Calculated properties

tetragonal InGaBi$_2$ (P-4m2, tetragonal)
functional: SevenNet-l3i5 (machine-learned potential)
volume: 36.5 Å³ per atom

monoclinic CsPF$_4$ (C2, monoclinic)
functional: DFT (LDA)
volume: 18.1 Å³ per atom

CuHg2InS4 (Cm), -2.4% biaxial strain in the (100) plane
functional: PET-OMat-S+D3(BJ) (machine-learned potential)
volume: 22.6 Å³ per atom

monoclinic SnGe$_5$ (Cm, monoclinic), at p = 1.5 GPa
functional: DFT-PBEsol
volume: 24.2 Å³ per atom

rocksalt lanthanum phosphide (Fm-3m, cubic)
functional: hybrid DFT (HSE06)
volume: 27.6 Å³ per atom
experiment: volume = 27.34 Å³/atom (diffraction)

monoclinic MnPdNi (C2/m, monoclinic), at p = 5 GPa
functional: DFT (r2SCAN)
volume: 13.0 Å³ per atom

tetragonal MnNi$_2$In$_3$ (P4/mmm, tetragonal), at p = 6 GPa
functional: DFT-PBEsol
volume: 14.8 Å³ per atom

rhombohedral H$_4$GeNCl$_3$ (R3, rhombohedral)
functional: r²SCAN+D3(BJ)
volume: 17.5 Å³ per atom

trigonal Sr$_3$Sc$_2$TiO$_9$ (P-3m1, trigonal)
functional: DFT (r2SCAN)
volume: 13.2 Å³ per atom

orthorhombic Cd$_3$HgTe$_4$ (Pmm2, orthorhombic)
functional: Stillinger-Weber (force field)
volume: 33.9 Å³ per atom

orthorhombic MoRuCoAl (Pmmm, orthorhombic)
functional: PET-OMat-S (machine-learned potential)
volume: 13.6 Å³ per atom

orthorhombic SrCa$_3$Ir$_2$Ag$_2$N$_2$ (Cmmm, orthorhombic)
functional: PET-MAD-S 1.6 (machine-learned potential)
volume: 20.5 Å³ per atom

cubic cesium hexabromobismuthate(III) (Fm-3m, cubic)
functional: DFT (LDA)
volume: 44.3 Å³ per atom

tetragonal Re$_2$Co$_2$Pd$_2$GaAl (P-4m2, tetragonal)
functional: DFT (r2SCAN)
volume: 13.6 Å³ per atom

hexagonal zirconium digermanide (P6$_2$22, hexagonal)
functional: PET-OMAD-S (machine-learned potential)
volume: 17.7 Å³ per atom
experiment: ZrGe2 (Cmcm): volume = 17.78 Å³/atom (diffraction)

Nb4Al3 (I4/mmm), -3% biaxial strain in the (001) plane
functional: DFT-PBEsol
volume: 16.5 Å³ per atom